Calculated properties

1T-Li2NiO2
functional: rigid-ion Morse (force field)
volume: 8.6 Å³ per atom
observed: Li2NiO2 (Immm): volume = 9.39 Å³/atom (diffraction)

BaSr3Sb4O14 in Amm2, #38
functional: r2SCAN
volume: 14.3 Å³ per atom